Calculated properties

B1 RbBr(110) slab, slab thickness = 4.8 Å by PBE0@PBE → calculated electronic band gap 5.92 eV [lab value: bulk RbBr (rocksalt, Fm-3m): band gap = 7.4 eV]
orthorhombic ordered W<sub>0.5</sub>Mo<sub>0.5</sub>S<sub>2</sub> (space group Pmmn) by HSE06@PBE → calculated lowest direct bandgap 1.959 eV [lab value: W0.5Mo0.5S2 (alloy, 2H, P63/mmc): smallest direct gap = 1.94 eV (80 K, reflectance spectroscopy)]
Sc2S2Se (space group I-4m2), (100) surface, 9.4 Å film by DFT-r2SCAN → E<sub>vac</sub> − E<sub>CBM</sub> 5.42 eV
anhydrite (CaSO<sub>4</sub>) (space group Cmcm), (100)-oriented surface, slab thickness = 7.0 Å by DFT-r2SCAN → ⟨d<sub>NN</sub>⟩ 1.621 Å, extent of the slab's atomic coordinates along the surface normal 5.816 Å, minimum interatomic distance 1.455 Å
Pt9AuHg2P2 (space group Cm), far pair by PET-OMat-S (machine-learned potential) → pair interaction energy (negative = attractive) 0.420 eV
hcp Y (space group P63/mmc), (11-20) surface, 7.2 Å film by DFT (LDA) (remark: doubtful: it includes the strain energy of another functional's geometry) → surface formation energy 1.16 J m⁻²
rhombohedral PbSnSTe(11-20) slab (space group R3m), slab thickness = 4.3 Å by DFT (LDA) → ionization potential 4.90 eV
Ru5Si3 (space group Pbam), (100) surface, 5.2 Å film by DFT (LDA) → DOS within ~0.2 eV of E<sub>F</sub> 0.983 states/eV per atom
trigonal MoCrS<sub>2</sub>Se<sub>2</sub> (space group P3m1) by r2SCAN+rVV10 → formation energy from the elements -0.71 eV/atom
NiW, (110) thin film, around 9 angstroms thick, outermost tungsten swapped out for manganese by DFT-r2SCAN → total magnetic moment per atom 0.84 μB per atom
VCrO<sub>2</sub>Br<sub>2</sub>, isolated sheet by DFT-PBE → calculated electronic band gap 0.00 eV
monoclinic ordered MoS<sub>1.5</sub>Se<sub>0.5</sub> (space group Pm) by DFT-r2SCAN → direction-averaged hole mass m<sub>h</sub> (harmonic mean) 0.771 m_0
orthorhombic InGa<sub>2</sub>As<sub>3</sub>(010) slab (space group Imm2), slab thickness = 18.7 Å by WC → calculated electronic band gap 0.50 eV
orthorhombic ordered Cd<sub>0.5</sub>Zn<sub>0.5</sub>O(100) slab (space group Pmn2<sub>1</sub>), slab thickness = 5.1 Å by PBEsol+D3(BJ) → E<sub>vac</sub> − E<sub>CBM</sub> 4.57 eV
tetragonal NaAgSe (space group P4/nmm), neutral Ag on the Na site (Ag<sub>Na</sub>), 24-atom host supercell, chemical potentials taken from the elemental phases by DFT (LDA) (remark: doubtful: it includes the strain energy of another functional's geometry) → E<sub>f</sub> 1.90 eV
orthorhombic RuPdGe<sub>2</sub>(010) slab (space group Pmn2<sub>1</sub>), slab thickness = 17.4 Å by LAK → workfunction 4.70 eV